Simulation summary

| Formula | Space group | Functional | Result | measured |
|---|---|---|---|---|
| ZnCdAsI | R3m, No. 160 | r2SCAN+rVV10 | energy above the convex hull 49 meV/atom; cohesion energy 2.22 eV per atom; density 5.47 g/cc; heat of formation with spin-orbit effects included -0.329 eV per atom | - |
| Cr4GaTe8 | F-43m, No. 216 | r2SCAN+rVV10 | occupied Te 5s band center relative to the Fermi level -11.12 eV; occupation n_5p per Te atom 4.4; occupied Te 5p band center relative to the Fermi level -2.68 eV | - |
| Pd2Co2Ti3As4 | Pm, No. 6 | DFT-r2SCAN | Ti 3d contribution to N(E_F) in states per eV per Ti atom 0.88; Co 3d contribution to N(E_F) in states per eV per Co atom 1.10; Pd 4d contribution to N(E_F) in states per eV per Pd atom 0.19; As 4s contribution to N(E_F) in states per eV per As atom 0.011; As 4p contribution to N(E_F) in states per eV per As atom 0.17 | - |
| Ti6CrGa5 | Immm | DFT-r2SCAN | shortest Ti–Ga bond length 2.74 angstrom; shortest Ti–Cr bond length 2.77 angstrom; closest Ga–Ga contact distance 2.80 angstrom | - |
| Au6Cu2Ge | C2/m, No. 12 | DFT-r2SCAN | resistivity–mean free path product along the worst axis 15.1 ×10⁻¹⁶ Ω m² | - |
| CoNi2Se4 | P-1, No. 2 | DFT-HSE06 | largest sphere-integrated Ni moment magnitude 1.19 Bohr magnetons; largest sphere-integrated Co moment magnitude 0.42 Bohr magnetons; largest sphere-integrated Se moment magnitude 0.11 Bohr magnetons | - |
| Pa3NaRb4Te8 | R-3m, No. 166 | r2SCAN+rVV10 | shortest Pa–Te bond length 3.12 angstrom; shortest Na–Te bond length 3.22 angstrom; shortest Rb–Te bond length 3.58 angstrom | - |
| SnZnLa | P-6m2, No. 187 | DFT-r2SCAN | resistivity–mean free path product along the worst axis 22.4 ×10⁻¹⁶ Ω m² | - |
| HgCrTeO6 | C2/c | DFT-r2SCAN | valence-band separation E_v1 − E_v2 within the VBM spin channel 0.00 eV | - |
| AlNiCoMn | F-43m, No. 216 | DFT-r2SCAN | site-projected magnetic moment of Mn 3.34 Bohr magnetons; site-projected magnetic moment of Co 1.33 Bohr magnetons; site-projected magnetic moment of Ni 0.63 Bohr magnetons; site-projected magnetic moment of Al -0.09 Bohr magnetons | AlNiCoMn (alloy, Pm-3m): ordered moment 3.13 μB (for Mn, 6 K, neutron powder diffraction), ordered moment 1.08 μB (for Co, 6 K, neutron powder diffraction) |
| CrZnO4 | P2_1/c, No. 14 | DFT-r2SCAN | energy above the convex hull 27 meV/atom; cohesion energy 4.47 eV per atom; density 3.94 g/cc | - |
| Sn2Ga3CuCa3 | P-62m, No. 189 | DFT-r2SCAN | imaginary part of the interband dielectric function at 3 eV 10; imaginary part of the interband dielectric function at 5 eV 5.1 | - |
| Ti6O | P-31c, No. 163 | DFT-r2SCAN | spectral reflectance R(λ) at 450 nm 56 %; spectral reflectance R(λ) at 550 nm 57 %; spectral reflectance R(λ) at 633 nm 56 %; spectral reflectance R(λ) at 650 nm 56 % | - |
| AlTaMn2 | P4/mmm, No. 123 | DFT-r2SCAN | J_s 0.83 T; spin polarization at the Fermi level 43 % | - |
| Rh3YP2 | C2/m, No. 12 | DFT-r2SCAN | theoretical E_g 0.00 eV | - |
| Rh3Zr2Sc | P4/mmm, No. 123 | DFT-r2SCAN | occupation n_3d per Sc atom 1.7; occupied Sc 3d band center relative to the Fermi level -2.81 eV; occupation n_4d per Zr atom 2.9; occupied Zr 4d band center relative to the Fermi level -3.10 eV; occupation n_4d per Rh atom 8.4; occupied Rh 4d band center relative to the Fermi level -3.21 eV | - |
| Re2SrO8 | P-3m1, No. 164 | r2SCAN+rVV10 shifted to the HSE06 gap | refractive index in the long-wavelength limit 1.89; ε_inf 3.59; refractive index at a wavelength of 589 nm 1.94; static electronic birefringence 0.005; refractive-index anisotropy at 589 nm 0.007; Abbe number 31 | - |
| NpPO4F | C2/m, No. 12 | DFT-r2SCAN | electron band mass 45.00 m_0 | - |
| AlZnCuV | P4mm, No. 99 | DFT-r2SCAN | zz component of the Al electric-field-gradient tensor in its principal axis system -1.01 ×10²¹ V/m²; quadrupole asymmetry parameter for aluminum 0.00; magnitude of the Al quadrupole coupling constant 3.57 MHz; highest zero-field quadrupole resonance frequency of the Al nuclei 1.07 MHz | - |
| ZnNi2Sc8 | C2/m, No. 12 | DFT-r2SCAN | C46 5.9 GPa | - |
| MgNiGe2 | Cmcm | DFT-r2SCAN | unscreened free-carrier plasma energy ħω_p 5.29 eV; smallest principal value of unscreened ħω_p 4.83 eV; lowest volume plasmon energy E_p 16.84 eV; localised surface plasmon Q factor (−ε_1/ε_2) for 633 nm light 0.15; total solar absorptance of an opaque surface 38 %; daylight transmittance of a 10 nm film 20 % | - |
| Pd2ScLi | P4/mmm, No. 123 | DFT-r2SCAN | Sc 3d contribution to N(E_F) in states per eV per Sc atom 0.50; Pd 4d contribution to N(E_F) in states per eV per Pd atom 0.11 | - |
| Ga4Sr3O9 | P-1, No. 2 | DFT-r2SCAN | volume 15.1 Å³/atom | - |
| VTeS | C2/m, No. 12 | r2SCAN+rVV10 | V 3d contribution to N(E_F) in states per eV per V atom 0.82; Te 5s contribution to N(E_F) in states per eV per Te atom 0.007; Te 5p contribution to N(E_F) in states per eV per Te atom 0.26; S 3p contribution to N(E_F) in states per eV per S atom 0.097 | - |